With rev-vdW-DF2, we obtain for a 2D sheet of SbVS4 [#10] (1 layer) (remark: doubtful) a density of states N(E) averaged over approximately E_F ± 0.2 eV of 0.343 states/eV per atom.

With DFT-r2SCAN, we obtain for half-Heusler MgCuSb (110) (8.7 Å film) a density of states N(E) averaged over approximately E_F ± 0.2 eV of 0.099 states/eV per atom.

With OFR2, we obtain for AlTiSiN [#186] a density of states N(E) averaged over approximately E_F ± 0.2 eV of 0.590 states/eV per atom.

With DFT (LDA), we obtain for a 2D sheet of SbSe [#12] (2 layers) a density of states N(E) averaged over approximately E_F ± 0.2 eV of 0.093 states/eV per atom.

Calculations on the (100) surface of CaRh2GaSi [P4/nmm] (6.2 Å film) with HISS yield a density of states N(E) averaged over approximately E_F ± 0.2 eV of 0.367 states/eV per atom.

Calculations on Ca5Ag (101) [#123] (11.0 Å film) with GAM yield a density of states N(E) averaged over approximately E_F ± 0.2 eV of 1.265 states/eV per atom.

Calculations on CaSc2Pd2 [#127] with DFT-PBEsol (remark: doubtful) yield a density of states N(E) averaged over approximately E_F ± 0.2 eV of 0.786 states/eV per atom.

Calculations on Y5Pd4In (101) [#123] (13.7 Å film) with DFT-r2SCAN yield a density of states N(E) averaged over approximately E_F ± 0.2 eV of 0.539 states/eV per atom.

Calculations on Pd4Cu3In2 (010) [#12] (4.0 Å film) with DFT-PBEsol yield a density of states N(E) averaged over approximately E_F ± 0.2 eV of 0.543 states/eV per atom.

With HSEsol, we obtain for Mo6Ni7 (10-11) [#166] (8.0 Å film) a density of states N(E) averaged over approximately E_F ± 0.2 eV of 0.733 states/eV per atom.

With HSE12s, we obtain for LuFe2Si2 (100) [#139] (7.7 Å film) a density of states N(E) averaged over approximately E_F ± 0.2 eV of 0.351 states/eV per atom, a spin polarisation near the Fermi level of -5.22 % and a largest atomic spin magnetic moment of 2.910 μB.

As measured, USb (Fm-3m) has an ordered moment of 2.8 μB (for U). Calculations on B2 USb with DFT-HSE06 yield a density of states N(E) averaged over approximately E_F ± 0.2 eV of 0.587 states/eV per atom, a spin polarisation near the Fermi level of 75.74 % and a largest atomic spin magnetic moment of 2.588 μB.

With vdW-DF3-opt1, we obtain for MgZr3N4 (100) [#139] (11.3 Å film) a density of states N(E) averaged over approximately E_F ± 0.2 eV of 0.271 states/eV per atom.

With r2SCAN+D3(BJ), we obtain for CaPd2PAs (100) [#107] (6.3 Å film) a density of states N(E) averaged over approximately E_F ± 0.2 eV of 0.362 states/eV per atom.

With DFT-PBEsol, we obtain for Ru4FeGa5 (110) [#123] (4.2 Å film) a density of states N(E) averaged over approximately E_F ± 0.2 eV of 0.979 states/eV per atom and a largest atomic spin magnetic moment of 2.416 μB.

Experiment gives Ni3Fe (Cu3Au type (L1_2), Pm-3m) an ordered moment of 2.97 μB (for Fe, 298 K, neutron diffraction and magnetization). Calculations on Ni3Fe [#166] with HSE12s yield a density of states N(E) averaged over approximately E_F ± 0.2 eV of 0.272 states/eV per atom, a spin polarisation near the Fermi level of -29.50 % and a largest atomic spin magnetic moment of 3.310 μB.

With DFT-r2SCAN, we obtain for the (001) surface of CaCu4P2 [P42/mnm] (5.6 Å film) a density of states N(E) averaged over approximately E_F ± 0.2 eV of 0.269 states/eV per atom.

With DFT-HSE06, we obtain for Ti4C3Bi [#166] a density of states N(E) averaged over approximately E_F ± 0.2 eV of 0.598 states/eV per atom.

With DFT-PBEsol, we obtain for PdPtGe [#186] a density of states N(E) averaged over approximately E_F ± 0.2 eV of 0.343 states/eV per atom, a G_H of 55.05 GPa, a Hill-averaged Young's modulus of 149.3 GPa, a c11 of 283.7 GPa, a c12 of 172.1 GPa and a c13 of 143.5 GPa.

Calculations on V8Ru (110) [#139] (6.3 Å film) with WC (remark: doubtful) yield a density of states N(E) averaged over approximately E_F ± 0.2 eV of 1.415 states/eV per atom.

Calculations on W7Co6 (10-11) [#166] (4.1 Å film) with DFT-r2SCAN yield a density of states N(E) averaged over approximately E_F ± 0.2 eV of 1.366 states/eV per atom.

With WC, we obtain for TaPt (110) [#123] (17.8 Å film) a density of states N(E) averaged over approximately E_F ± 0.2 eV of 0.707 states/eV per atom.

Calculations on the (100) surface of La2Zn2In [P4/mbm] (7.2 Å film) with AM05 yield a density of states N(E) averaged over approximately E_F ± 0.2 eV of 0.990 states/eV per atom.

Calculations on TiVZn4 [P4/mmm] with DFT-PBEsol yield a density of states N(E) averaged over approximately E_F ± 0.2 eV of 0.568 states/eV per atom.